DFT results

Formula & Space group & Method & Remark & Calculated band gap [eV] & observed \\
\hline
RbNa2AuO2 & Pnnm & HSE06 & - & 3.46 & - \\
potassium fluoride & Fm-3m & HSE06 & - & 8.26 & band gap 10.7 eV (rocksalt) \\
CdSn$_2$Se$_3$ & P-3m1 & HSE06 & - & 0.28 & - \\
Sr$_4$PbO$_5$ & I4/m & HSE06 & - & 3.46 & - \\
Ba2PbWO6 & R-3 & DD-r²SCANH with spin-orbit coupling & - & 3.26 & - \\
Sr$_2$CoSbO$_6$ & I4/mmm & r²SCAN+U & - & 1.57 & - \\
YGaGeO$_5$ & Pbam & DD-RSH-CAM with spin-orbit coupling & - & 6.71 & - \\
half-Heusler HoNiSb & - & HSE06 & 4f levels left out & 0.44 & band gap 0.15 eV (thermal activation gap) \\
KBa$_2$NH$_2$ & P-3m1 & r²SCAN+D3 & - & 1.57 & - \\
chalcopyrite CdGeP2 & I-42d & HSE06 & - & 1.67 & band gap 1.72 eV \\
potassium germyl & Cm & HSE06 & - & 3.34 & - \\
AgBi$_2$MgO$_6$ & R3 & r²SCAN & - & 0.00 & - \\